## Eu3Ge5 (P-62m)
r2SCAN+rVV10 results
atomic volume: 23.9 Å³ per atom

## KCd2GaTe4 (I-4)
r²SCAN results
atomic volume: 37.5 Å³ per atom

## Fe3Ge (Pm-3m)
r²SCAN results
atomic volume: 12.3 Å³ per atom
lab value: Fe3Ge (P63/mmc): volume 12.21 Å³/atom (diffraction)

## NaV2O5 (Pmmn)
r²SCAN results
atomic volume: 12.2 Å³ per atom
lab value: volume 12.12 Å³/atom (diffraction)

## CsPbLuF6 (P-1)
GGA-PBE results
atomic volume: 17.6 Å³ per atom

## VN (I41md)
r²SCAN results
atomic volume: 8.5 Å³ per atom
lab value: VN (Fm-3m): volume 8.79 Å³/atom (diffraction)

## IrSBr5 (C2)
r2SCAN+rVV10 results
atomic volume: 31.2 Å³ per atom

## KYPb (Pnma)
r²SCAN results
atomic volume: 36.1 Å³ per atom